Calculations on GeSiO4 (I-4) with GGA-PBE yield a volume of 16 Å³/atom.
Calculations on NbMoN2 (P-6m2) (-1% biaxial strain parallel to (0001)) with GGA-PBEsol yield a volume of 10 Å³/atom.
Calculations on Ba2YPaO6 (Fm-3m) with GGA-PBEsol yield a volume of 17 Å³/atom.
Calculations on NaInZr2O6 (P4/mmm) with MACE-MPA-0 (machine-learned potential) yield a volume of 14 Å³/atom.
In the lab, SiO2 (P3221) at ambient pressure shows a volume of 12.58 Å³/atom (298 K, diffraction). Calculations on alpha-quartz SiO2 (P3121) (at 20 GPa) with non-SCC DFTB (tight binding) yield a volume of 9 Å³/atom.
Calculations on Pb2Ge2C (Cm) with r²SCAN yield a volume of 24 Å³/atom.
With PET-OMat-S (machine-learned potential), we obtain for PdCo3 (R-3m) a volume of 12 Å³/atom.
With PBE+D3(BJ), we obtain for cubic sodium bismuthide a volume of 27 Å³/atom.
Calculations on MgCd3S2Se2 (Cm) (-1% biaxial strain parallel to (001)) with SevenNet-l3i5+D3(BJ) (machine-learned potential) yield a volume of 26 Å³/atom.
Calculations on HfCl3 (hafnium trichloride) (P63/mcm) (at 1 GPa) with r²SCAN+D3(BJ) yield a volume of 24 Å³/atom.
Calculations on HfNbB4 (P6/mmm) with r²SCAN yield a volume of 10 Å³/atom.
Experiment gives NaCu3F7 (C2/c) a volume of 12.06 Å³/atom (diffraction). Calculations on NaCu3F7 (C2/c) with PET-OMat-S (machine-learned potential) yield a volume of 13 Å³/atom.
Calculations on Co4NiSi10 (R-3m) with SevenNet-0 (machine-learned potential) yield a volume of 13 Å³/atom.
With r²SCAN, we obtain for LiCo2GaO4 (C2/m) (+1% biaxial strain in the (001) plane) a volume of 10 Å³/atom.
Experimentally, BAs (F-43m) has a volume of 13.63 Å³/atom (diffraction). Calculations on wurtzite boron arsenide with GGA-PBE yield a volume of 14 Å³/atom.
With PET-OMat-S (machine-learned potential), we obtain for TiSi2O6 (C222) (at 12 GPa) a volume of 14 Å³/atom.
In the lab, BaFe2As2 (I4/mmm) shows a volume of 20.43 Å³/atom (293 K, diffraction). With PET-OMat-S (machine-learned potential), we obtain for tetragonal BaFe2As2 (I4/mmm) a volume of 20 Å³/atom.
With GGA-PBEsol, we obtain for BaSrMnWO6 (F-43m) (at 12 GPa) (remark: doubtful: the run may have ended in a false, metastable or unconverged electronic or spin state) a volume of 12 Å³/atom.
Calculations on Zn5Se2Te3 (Cm) with SevenNet-0 (machine-learned potential) yield a volume of 27 Å³/atom.
Calculations on Pt4SiGe3 (Pm) with PET-MAD-S 1.6 (machine-learned potential) yield a volume of 16 Å³/atom.
Calculations on Sn4ZnSe5 (I4/mmm) (at 1 GPa) with GGA-PBEsol yield a volume of 25 Å³/atom.
Calculations on Ge2SnTiO6 (P4/mmm) with BLYP yield a volume of 13 Å³/atom.
Calculations on CaSrTi2O6 (P4/mmm) (at 1.5 GPa) with GGA-PBE yield a volume of 12 Å³/atom.
Calculations on AuTlSeTe (P3m1) (at 2 GPa) with MACE-MPA-0 (machine-learned potential) yield a volume of 31 Å³/atom.
In experiments on Ga2O3 (C2/m), the volume is 10.44 Å³/atom (273 K, diffraction). With GGA-PBEsol, we obtain for Ga2O3 (gallia) (P-4m2) a volume of 11 Å³/atom.
In experiments on AgBr (Fm-3m), the volume is 24.07 Å³/atom (diffraction). Calculations on rock-salt silver(I) bromide (Fm-3m) with PW91 yield a volume of 25 Å³/atom.
With r²SCAN, we obtain for HfZr (P-6m2) a volume of 23 Å³/atom.
As measured, Ba2SnO4 (I4/mmm) has a volume of 16.17 Å³/atom (diffraction). With rigid-ion Morse (force field), we obtain for Ba2SnO4 (barium orthostannate) (Pnma) a volume of 19 Å³/atom.
With MACE-MPA-0 (machine-learned potential), we obtain for K2SbNbS6 (P4/m) (at 6 GPa) a volume of 22 Å³/atom.
With r²SCAN, we obtain for ScP2S4I (P4/mmm) (at 6 GPa) a volume of 22 Å³/atom.
As measured, WO3 (P21/c) has a volume of 13.22 Å³/atom (diffraction). With GGA-PBEsol, we obtain for WO3 (Pm-3m) a volume of 14 Å³/atom.
With MACE-MPA-0 (machine-learned potential), we obtain for ScPb2TaO6 (Amm2) (uniaxial strain ε = +1% along [001]) a volume of 14 Å³/atom.